Calculated properties

r2SCAN+D3(BJ) gives ordered Hg₀.₂₅Zn₀.₇₅Se₀.₅Te₀.₅ (R3m) (uniaxial strain ∥ [11̄00]: -1%) a volume of 26.6 Å³ per atom.
DFT-PBEsol predicts that hexagonal InFeO3 (P63/mmc) (at 9 GPa) (remark: not the ground state; doubtful) has a volume of 10.7 Å³ per atom. Experimentally, InFeO3 (P63/mmc) at ambient pressure has a volume of 11.67 Å³/atom (296 K, diffraction).
DFT (LDA) predicts that ordered In₀.₅Ga₀.₅Sb₀.₇₅As₀.₂₅ (P3m1) (ε_biax = -1.5% in the (0001) plane) has a volume of 28.7 Å³ per atom.
SOGGA gives MgScZnNi (F-43m) a volume of 15.7 Å³ per atom.
r2SCAN+rVV10 predicts that manganese trifluoride (Pm3̄m) has a volume of 13.9 Å³ per atom. Experiment gives MnF3 (C2/c) a volume of 12.55 Å³/atom (diffraction).
mBEEF predicts that Cr4N (Cmmm) (at 5 GPa) has a volume of 10.0 Å³ per atom.
PET-OMat-S (machine-learned potential) predicts that Sr₂IrPtIn₄ (Amm2) has a volume of 25.0 Å³ per atom.
DFT-r2SCAN predicts that ordered Sn₀.₃₇₅Si₀.₆₂₅ (Cm) has a volume of 25.2 Å³ per atom.